Computed values

[hybrid DFT (HSE06)] C14H11Br2N (P21): calculated minimum direct band gap = 3.55 eV, calculated band gap with SOC = 3.53 eV
[hybrid DFT (HSE06)] NaTl2In3Br6 (C2/m): calculated minimum direct band gap = 2.43 eV, calculated band gap with SOC = 2.31 eV, calculated minimum direct band gap with spin-orbit coupling = 2.31 eV
[hybrid DFT (HSE06)] FeAmI6 (C2/m): calculated minimum direct band gap = 0.98 eV
[hybrid DFT (HSE06)] In2Se3 (Imm2): calculated minimum direct band gap = 1.19 eV, calculated band gap with SOC = 1.13 eV [measured: In2Se3 (alpha, 3R rhombohedral, R3m): band gap 1.42 eV (single crystal, UV-vis absorption); In2Se3 (phase not stated): smallest direct gap 1.42 eV (direct)]
[hybrid DFT (HSE06)] CaBa₂F₆ (Immm): calculated minimum direct band gap = 8.72 eV, calculated band gap with SOC = 8.65 eV
[hybrid DFT (HSE06)] TiAgNa₂F₈ (Cmmm): calculated minimum direct band gap = 3.05 eV
[hybrid DFT (HSE06)] Fe₂BaSe₄ (I4/m): calculated minimum direct band gap = 2.26 eV
[hybrid DFT (HSE06)] EuLi₂GeS₄ (I4̄2m): calculated minimum direct band gap = 2.19 eV
[hybrid DFT (HSE06)] TlBiPa2O8 (I-4): calculated minimum direct band gap = 3.47 eV, calculated band gap with SOC = 2.46 eV, calculated minimum direct band gap with spin-orbit coupling = 3.28 eV
[r2SCAN+rVV10] C₁₆H₂₆NiO₂S₄ (P1̄): calculated minimum direct band gap = 1.78 eV
[r2SCAN+U] GeVO₄ (I4₁md): calculated minimum direct band gap = 1.54 eV
[hybrid DFT (HSE06)] RhZrLiGe (F4̄3m): calculated minimum direct band gap = 2.58 eV, calculated band gap with SOC = 2.07 eV
[hybrid DFT (HSE06)] Co2Ti3P6TeO24 (R3): calculated minimum direct band gap = 1.72 eV, calculated band gap with SOC = 1.72 eV
[hybrid DFT (HSE06)] SnAgLaTe₃ (P2₁/m): calculated minimum direct band gap = 1.33 eV, calculated band gap with SOC = 1.10 eV, calculated minimum direct band gap with spin-orbit coupling = 1.27 eV
[hybrid DFT (HSE06)] SrCeAgSe2S (Cmcm): calculated minimum direct band gap = 2.79 eV
[hybrid DFT (HSE06)] KPtAgH6 (P312): calculated minimum direct band gap = 3.87 eV, calculated band gap with SOC = 2.89 eV, calculated minimum direct band gap with spin-orbit coupling = 3.84 eV